First-principles data

tetragonal Sr$_2$TiRuO$_6$ (strontium titanium ruthenium oxide) [I4/m, no. 87] by rev-vdW-DF2 → magnetic moment per atom 0.2 Bohr magnetons per atom
orthorhombic CdZnMn$_4$O$_8$ (cadmium zinc manganese oxide) [F222, no. 22], +3% biaxial strain in the (001) plane by DFT-PBEsol → magnetic moment per atom 0.0 Bohr magnetons per atom
cubic Fe$_3$NiO (iron nickel oxide) [Pm$\bar{3}$m, no. 221], on the lattice of Fe3NiN by DFT-PBEsol (remark: doubtful) → magnetic moment per atom 1.6 Bohr magnetons per atom
full-Heusler Ni$_2$MnSb by PW91 → magnetic moment per atom 1.0 Bohr magnetons per atom; vs measured: saturation moment per atom 0.925 μB (low-temperature magnetization)